Calculated properties

We ran GGA-PBEsol on CaLaPd2As2 (P-3m1) (uniaxially strained by +1.2% along [11-20]) (remark: without LO-TO splitting) and found that its highest optical phonon frequency at Γ is 227 1/cm. When Li3AsO4 (I-42m) is calculated with GAM (remark: without LO-TO splitting), the highest optical phonon frequency at Γ is 783 1/cm. In experiments on Li3AsO4 (Pnma), the highest zone-centre phonon is 888 cm⁻¹ (powder, infrared absorption). We ran HSE on ZnSnO3 (Amm2) (remark: without LO-TO splitting) and found that its highest optical phonon frequency at Γ is 765 1/cm. When base-centered orthorhombic (BCO) NiTi (-1% biaxial strain parallel to (001)) is calculated with r²SCAN (remark: without LO-TO splitting), the highest optical phonon frequency at Γ is 261 1/cm. When WC-type ZrTe is calculated with GGA-PBEsol (remark: without LO-TO splitting), the highest optical phonon frequency at Γ is 211 1/cm. When ZrIn2Ga (I4/mmm) (under 0.5 GPa pressure) is calculated with HSE (remark: without LO-TO splitting), the highest optical phonon frequency at Γ is 195 1/cm. We ran PET-MAD-S 1.6+D3(BJ) (machine-learned potential) on ZrSn3S7Se (P3m1) (strained +2.25% in shear between [11-20] and [1-100]) (remark: without LO-TO splitting) and found that its highest optical phonon frequency at Γ is 363 1/cm. We ran vdW-DF2 on CoPt3Si8 (Pm-3m) (remark: without LO-TO splitting) and found that its highest optical phonon frequency at Γ is 368 1/cm. We ran LDA on ZnCuSi (F-43m) (remark: without LO-TO splitting) and found that its highest optical phonon frequency at Γ is 313 1/cm. When K6O2Se (P-31m) is calculated with HSE (remark: without LO-TO splitting), the highest optical phonon frequency at Γ is 298 1/cm. When ZrRuRh2B (P4/mmm) is calculated with MACE-MPA-0 (machine-learned potential) (remark: without LO-TO splitting), the highest optical phonon frequency at Γ is 578 1/cm. When ordered In0.25Ga0.75N (R3m) is calculated with r²SCAN (remark: without LO-TO splitting), the highest optical phonon frequency at Γ is 729 1/cm. We ran GGA-PBEsol on RbMgH2F (P4/mmm) (+2.25% uniaxial strain along [110], other dimensions held) (remark: without LO-TO splitting) and found that its highest optical phonon frequency at Γ is 1054 1/cm. When BaRuAs (P4/nmm) is calculated with HSEsol (remark: without LO-TO splitting), the highest optical phonon frequency at Γ is 288 1/cm. When Mg2CdZnTe4 (Pmm2) (+2.25% shear strain between [010] and [100]) is calculated with GGA-PBEsol (remark: without LO-TO splitting), the highest optical phonon frequency at Γ is 263 1/cm. We ran GGA-PBEsol on RhPt2Pd (P4/mmm) (remark: without LO-TO splitting) and found that its highest optical phonon frequency at Γ is 221 1/cm. When Rb2PdO2 (Cmc21) is calculated with r²SCAN (remark: without LO-TO splitting), the highest optical phonon frequency at Γ is 523 1/cm. When Zr2MoAu (Fm-3m) (+3% biaxial strain parallel to (001), zero out-of-plane strain) is calculated with PET-OMat-S (machine-learned potential) (remark: without LO-TO splitting), the highest optical phonon frequency at Γ is 179 1/cm. We ran GGA-PBEsol on CaCuP (P63/mmc) (remark: without LO-TO splitting) and found that its highest optical phonon frequency at Γ is 311 1/cm. When V4Mo (R-3m) (under 16 GPa pressure) is calculated with GGA-PBEsol (remark: without LO-TO splitting), the highest optical phonon frequency at Γ is 299 1/cm. When La2SeO5 (Aem2) is calculated with GGA-PBEsol (remark: without LO-TO splitting), the highest optical phonon frequency at Γ is 793 1/cm. When MnSiO3 (R-3) is calculated with rigid-ion Morse (force field) (remark: without LO-TO splitting), the highest optical phonon frequency at Γ is 903 1/cm. When Nb4CuAgAl6 (C2/m) is calculated with r²SCAN (remark: without LO-TO splitting), the highest optical phonon frequency at Γ is 361 1/cm. When La2Ge2Se (R-3m) (strained +2.25% in shear between [0001] and [11-20]) is calculated with PET-OMat-S (machine-learned potential) (remark: without LO-TO splitting), the highest optical phonon frequency at Γ is 202 1/cm.